{"compound": "BaAlSi", "space_group": "P-6m2, no. 187", "method": "PET-OMAD-S (machine-learned potential)", "lowest zone-center optical phonon frequency (negative if imaginary) [1/cm]": 98.31}
{"compound": "Ag5CuSn2", "space_group": "Pmm2, no. 25", "method": "PET-OMAD-S (machine-learned potential)", "lowest zone-center optical phonon frequency (negative if imaginary) [1/cm]": 21.41}
{"compound": "Nb2WMoSe8", "space_group": "Imm2, no. 44", "method": "r2SCAN+rVV10", "electronic DOS in a window of about ±0.4 eV centered on the Fermi energy [states/eV per atom]": 0.402}
{"compound": "14H-SiC", "space_group": "P3m1, no. 156", "system": "(10-10) in-plane biaxial strain of +0.75%", "method": "EDIP (force field)", "elastic strain energy [meV/atom]": 1.769, "avg. in-plane stress (+ = tension) [GPa]": 3.615}
{"compound": "Ba2NI", "space_group": "R-3m, no. 166", "method": "LAK", "calculated energy band gap [eV]": 1.4}
{"compound": "GePb3C3Sn", "space_group": "Pm, no. 6", "system": "(100) in-plane biaxial strain of +2%", "method": "PBEsol", "maximum first-shell bond length around lead [Å]": 2.590, "ε_⊥ (normal to the (100) plane) [%]": -1.225}
{"compound": "Zn3In2O6", "space_group": "P3m1, no. 156", "method": "SevenNet-l3i5+D3(BJ) (machine-learned potential)", "formation energy [eV per atom]": -1.5}
{"compound": "Co2AsI", "system": "sheet, on the lattice of Fe2AsI", "method": "PBEsol", "remark": "doubtful", "vacuum work function [eV]": 4.6}
{"compound": "HfSiC2", "space_group": "P3m1, no. 156", "method": "HSEsol", "calculated energy band gap [eV]": 1.8}
{"compound": "Al3PAsSb", "space_group": "P3m1, no. 156", "system": "at 6 GPa", "method": "GW (G0W0@PBE)", "calculated direct gap E_g,dir [eV]": 1.405}
{"compound": "YScGaN3", "space_group": "P3m1, no. 156", "method": "PET-OMAD-S (machine-learned potential)", "formation energy [eV per atom]": -1.3}
{"compound": "Pd2Cu2InSnBi2", "space_group": "P3m1, no. 156", "system": "+2.25% shear deformation between [1-100] and [0001]", "method": "LDA", "electronic DOS in a window of about ±0.2 eV centered on the Fermi energy [states/eV per atom]": 0.347, "elastic strain energy [meV/atom]": 1.714, "shear stress σ_s [GPa]": 1.223}
{"compound": "Fe2SeTe", "space_group": "P4/nmm, no. 129", "system": "+3% uniaxial strain parallel to [110]", "method": "revPBE", "magnetization M [μB per atom]": 1.0}
{"compound": "GaAlSb2", "space_group": "P3m1, no. 156", "method": "revPBE", "cell volume per atom [Å3/atom]": 31}
{"compound": "InGa2SbAs2", "space_group": "P3m1, no. 156", "method": "PBE", "formation energy [eV per atom]": -0.2}
{"compound": "WMoN2", "space_group": "Imm2, no. 44", "system": "[100] axis strained by +2%, remaining dimensions unchanged", "method": "r2SCAN", "calculated energy band gap [eV]": 0.0}
{"compound": "wurtzite AlN", "measured": "shear modulus = 127 GPa (ceramic, hot pressed, 1% porosity), Young's modulus = 320 GPa (295 K, ultrasonic pulse-echo overlap), C11 = 410.5 GPa (single crystal, 300 K), C12 = 148.5 GPa (single crystal, 300 K), C13 = 100 GPa", "method": "r2SCAN", "G_VRH [GPa]": 133.7, "E_Hill [GPa]": 331.5, "elastic stiffness constant C11 [GPa]": 411.8, "elastic stiffness constant C12 [GPa]": 139.5, "elastic stiffness constant C13 [GPa]": 105.8}
{"compound": "TiO2", "space_group": "P6422, no. 181", "measured": "TiO2 (P42/mnm): volume = 10.39 Å³/atom (300 K, diffraction)", "method": "GFN1-xTB (tight binding)", "cell volume per atom [Å3/atom]": 17}
{"compound": "Hf5S7Se3", "space_group": "P3m1", "method": "optB88-vdW", "calculated direct gap E_g,dir [eV]": 1.085}
{"compound": "RbZnF3", "space_group": "Pm-3m, no. 221", "system": "at the lattice parameters of RbNiF3", "method": "HSE06", "calculated energy band gap [eV]": 6.7}
{"compound": "ZrCd2", "space_group": "P63/mmc, no. 194", "method": "SevenNet-l3i5 (machine-learned potential)", "bulk modulus K [GPa]": 93}
{"compound": "MnFeCo3Pd3", "space_group": "Pmmm", "system": "on the lattice of MnFeCo3Ni3", "method": "PBE", "electronic DOS in a window of about ±0.2 eV centered on the Fermi energy [states/eV per atom]": 1.097, "electron spin polarization in an energy window around E_F [%]": 22.88, "maximum atom-resolved spin moment [μB]": 2.729}
{"compound": "Hf2PtS5Se", "system": "sheet, +2% uniaxial strain in its plane, at right angles to a shortest lattice vector, other dimensions held", "method": "HSE06@PBE", "calculated energy band gap [eV]": 1.9}
{"compound": "Sn4S5SeTe2", "space_group": "Cm, no. 8", "method": "PET-OMAD-S (machine-learned potential)", "remark": "without LO-TO splitting", "ω_max(Γ) [1/cm]": 294}
{"compound": "NaVSeO4", "space_group": "P-3m1", "method": "r2SCAN", "maximum atom-resolved spin moment [μB]": 2.530}
{"compound": "Al6P5As", "space_group": "P3m1", "system": "+1% biaxial strain in the (0001) plane", "method": "PBEsol", "a [Å]": 3.932, "cell length c [Å]": 18.96, "mass density [g cm⁻³]": 2.561, "average nearest-neighbor distance ⟨d_NN⟩ [Å]": 2.378, "distance from aluminum to the closest atom in its first coordination shell [Å]": 2.369, "maximum first-shell bond length around aluminum [Å]": 2.455}
{"compound": "CrAl2", "space_group": "P6/mmm, no. 191", "method": "PBEsol", "cell volume per atom [Å3/atom]": 13}
{"compound": "In3NPAs", "space_group": "P3m1, no. 156", "system": "(0001) in-plane biaxial strain of +4.5%", "method": "PBE", "remark": "doubtful", "elastic strain energy [meV/atom]": 31.17}
{"compound": "InGa3Al2N6", "space_group": "P-4m2, no. 115", "method": "PBE", "a [Å]": 3.236, "cell length c [Å]": 13.77, "mass density [g cm⁻³]": 5.320, "average nearest-neighbor distance ⟨d_NN⟩ [Å]": 1.960, "distance from gallium to the closest atom in its first coordination shell [Å]": 1.968, "maximum first-shell bond length around gallium [Å]": 1.982}
{"compound": "TiTa2IrCo8", "space_group": "Cm, no. 8", "method": "PBE", "cell volume per atom [Å3/atom]": 12}
{"compound": "HfSnTe3S", "space_group": "Pm, no. 6", "system": "+3% shear deformation between [010] and [100]", "method": "r2SCAN+D3(BJ)", "remark": "doubtful", "electronic DOS in a window of about ±0.2 eV centered on the Fermi energy [states/eV per atom]": 0.191}
{"compound": "In2Al5", "space_group": "C2/m, no. 12", "system": "(100) in-plane biaxial strain of -1%", "method": "LDA", "a [Å]": 9.049, "lattice parameter b [Å]": 2.936, "cell length c [Å]": 9.865, "mass density [g cm⁻³]": 4.643, "average nearest-neighbor distance ⟨d_NN⟩ [Å]": 2.791, "distance from aluminum to the closest atom in its first coordination shell [Å]": 2.738}